DFT results

As measured, unstrained BaTiO3 (R3m) has a volume of 12.84 Å³/atom (diffraction). With rigid-ion Morse (force field), we obtain for rhombohedral BaTiO₃ (+1.6% biaxial strain in the (0001) plane) (remark: doubtful) a volume of 13.1 Å³/atom. In experiments on unstrained In2O3 (Ia-3), the volume is 12.94 Å³/atom (diffraction). With PET-OMAD-S+D3(BJ) (machine-learned potential), we obtain for cubic In₂O₃ (+1.2% biaxial strain in the (001) plane) a volume of 13.1 Å³/atom. Calculations on KLaSTe (R3m, no. 160) with PET-MAD-S 1.6 (machine-learned potential) yield a volume of 33.5 Å³/atom. In experiments on unstrained LaNbO4 (C2/c), the volume is 13.85 Å³/atom (diffraction). With PBEsol, we obtain for tetragonal LaNbO₄ (+0.8% biaxial strain in the (001) plane) a volume of 13.9 Å³/atom.